First-principles data

PBE+U gives Ba4Cr6MoO16 (space group Fmm2) a net magnetization of 0.0 Bohr magnetons per atom.

GGA-PBE gives FePtNi6 (space group P4/mmm) a net magnetization of 0.9 Bohr magnetons per atom.

GGA-PBE predicts that γ′-Ni3Al has a net magnetization of 0.2 Bohr magnetons per atom. When Ni3Al (Pm-3m) is measured, the saturation moment per atom is 0.0563 μB (magnetization measurement).

GGA-PBE predicts that Fe7Ni (space group C2/m) (uniaxially strained by -0.8% along [100]) has a net magnetization of 2.2 Bohr magnetons per atom.

GGA-PBE gives Cs4LiFeBr8 (space group P4/mmm) a net magnetization of 0.2 Bohr magnetons per atom.

GGA-PBE predicts that Nb3NiAl2C (space group Fd-3m) has a net magnetization of 0.0 Bohr magnetons per atom.

GGA-PBEsol gives Mn3FePd3Ni (space group Imm2) (+1.5% uniaxial strain along [100]) (remark: not the ground state) a net magnetization of 2.0 Bohr magnetons per atom.

PBE+D3(BJ) gives W2TaReS8 (space group P-6m2) (uniaxially strained by +2% along [11-20]) a net magnetization of 0.0 Bohr magnetons per atom.

SCAN gives B2 RhFe (space group Pm-3m) a net magnetization of 2.2 Bohr magnetons per atom. Experimentally, it has a saturation moment per atom of 1.85 μB (CsCl-type, polycrystal, 52.0 at.% Rh; high-temperature ferromagnetic phase, extrapolated to 0 K, magnetization).

PBE+D3(BJ) predicts that VPtSe4 (space group C2/m) (-1.6% equibiaxial strain in (100)) has a net magnetization of 0.2 Bohr magnetons per atom.

GGA-PBE gives Ba2NiMoSe6 (space group Fm-3m) a net magnetization of 0.1 Bohr magnetons per atom.

r²SCAN gives Fe6CoNi (space group Amm2) a net magnetization of 2.3 Bohr magnetons per atom.

PBE+U predicts that Li3FeB3O7 (space group P-1) has a net magnetization of 0.0 Bohr magnetons per atom.

GGA-PBEsol gives CrSBr (space group Pmmn) (pressurized to 2 GPa) a net magnetization of 1.0 Bohr magnetons per atom. Measurements on CrSBr (orthorhombic layered van der Waals, Pmmn) at ambient pressure find a saturation moment per atom of 0.9167 μB (single crystal, in a saturating field, magnetization).

AM05 gives Ta3VC2 (space group P63/mmc) a net magnetization of 0.0 Bohr magnetons per atom.

GGA-PBEsol gives Sr2Mn2ZnPb3 (space group I4mm) a net magnetization of 0.8 Bohr magnetons per atom.

PBE+U predicts that FeCrGaO4 (space group Imma) has a net magnetization of 0.1 Bohr magnetons per atom.

r²SCAN gives CrWHfN3 (space group P3m1) (remark: not the ground state) a net magnetization of 0.0 Bohr magnetons per atom.

GGA-PBE gives pyrochlore iridate Nd2Ir2O7 (+4.5% biaxial strain in (001), no Poisson relaxation) a net magnetization of 0.6 Bohr magnetons per atom.

GGA-PBE predicts that La2RuAlO6 (space group I4/m) (uniaxially strained by +2.4% along [001]) has a net magnetization of 0.1 Bohr magnetons per atom.

GGA-PBE predicts that Na2CuF4 (space group P21/c) has a net magnetization of 0.1 Bohr magnetons per atom.

GGA-PBEsol gives Pb2BiVO6 (space group P4/mmm) (pressurized to 2 GPa) (remark: not the ground state) a net magnetization of 0.1 Bohr magnetons per atom.

HSE predicts that TiTaO4 (space group Pnc2) has a net magnetization of 0.2 Bohr magnetons per atom.

PBE+D2 gives CuFeC2O6 (space group R-3) (-2.25% biaxial strain in (0001), no Poisson relaxation) a net magnetization of 0.5 Bohr magnetons per atom.

r²SCAN predicts that Fe3PdPtNi (space group P3m1) has a net magnetization of 1.7 Bohr magnetons per atom.

r²SCAN predicts that Ni3V4O6F6 (space group C2) has a net magnetization of 0.1 Bohr magnetons per atom.

r²SCAN gives GeFe2O4 (space group Fd-3m) (+1.2% biaxial strain in the (110) plane) a net magnetization of 1.1 Bohr magnetons per atom.

GGA-PBEsol gives InFeO3 (space group R-3c) (on the lattice of InAlO3) a net magnetization of 0.4 Bohr magnetons per atom.

r²SCAN gives MnGeO3 (space group R3c) (pressurized to 10 GPa) (remark: not the ground state) a net magnetization of 1.0 Bohr magnetons per atom.

GGA-PBE predicts that Fe2CoMn (space group R3m) (remark: doubtful) has a net magnetization of 0.9 Bohr magnetons per atom.

GGA-PBE gives Nb2MnP (space group I-4) a net magnetization of 0.0 Bohr magnetons per atom.

GGA-PBEsol gives Fe6PtNi (space group P4/mmm) (-2.25% biaxial strain in (110), no Poisson relaxation) a net magnetization of 2.1 Bohr magnetons per atom.